DFT results

At the DFT (r2SCAN) level, dipotassium sodium hexafluoroaluminate (K2NaAlF6) in Fm-3m (under biaxial strain of -1% in the (111) plane) shows a static relative permittivity of 5.9.
At the DFT-PBEsol level, MgZnO2 in R-3m (uniaxial [0001] strain of -3%, laterally clamped) shows a static relative permittivity of 14.2.
At the PBE+D3(BJ) level, magnesium silicon nitride (MgSiN2) in R3m shows a static relative permittivity of 9.2. When MgSiN2 (Pna21) is measured, the static permittivity is 10 (powder).
According to DFT-PBEsol, calcium nitride hydride (Ca2NH) in P-3m1 (uniaxial [0001] strain of -3%, laterally clamped) has a static relative permittivity of 15.8.
At the DFT-PBE level, lanthanum scandate (LaScO3) in P3m1 shows a static relative permittivity of 25.7. Experiment gives LaScO3 (Pnma) a static permittivity of 30 (298 K).
At the DFT-PBE level, TiSiC2 in P3m1 (-3% uniaxial strain along [0001], other dimensions held) shows a static relative permittivity of 19.1.
At the DFT-PBEsol level, B2 cesium bromide (under biaxial strain of -2.4% in the (110) plane) shows a static relative permittivity of 7.4. As measured, unstrained CsBr (Pm-3m) has a static permittivity of 6.67.